rock-salt strontia was studied in PBE0@PBE, where its computed lowest direct band-gap energy E_dir equals 5.837 eV. In the lab, it shows a smallest direct gap of 5.79 eV (NaCl type, single crystal, 2 K, direct gap at X point).
Within GW (G₀W₀@PBEsol), InAlP2 [P-4m2] (on the lattice of GaAlP2) is found to have a computed lowest direct band-gap energy E_dir of 1.907 eV. Experimentally, Al0.5In0.5P (alloy, F-43m) has a smallest direct gap of 2.61 eV (film, 6e+17 carriers per cm³, p-type cladding layer in laser structure, photoreflectance).
rhombohedral Al4C3 [R-3m] (at 10 GPa) was studied in r²SCAN, where its computed lowest direct band-gap energy E_dir equals 2.363 eV.
Within HSE06@PBE, BN (boron nitride) [Fmm2, #42] (-1.5% (010) biaxial strain) is found to have a computed lowest direct band-gap energy E_dir of 6.035 eV. In the lab, BN (hexagonal (h-BN), P63/mmc) shows a smallest direct gap of 6.45 eV (film, doped, 300 K, photocurrent excitation spectroscopy).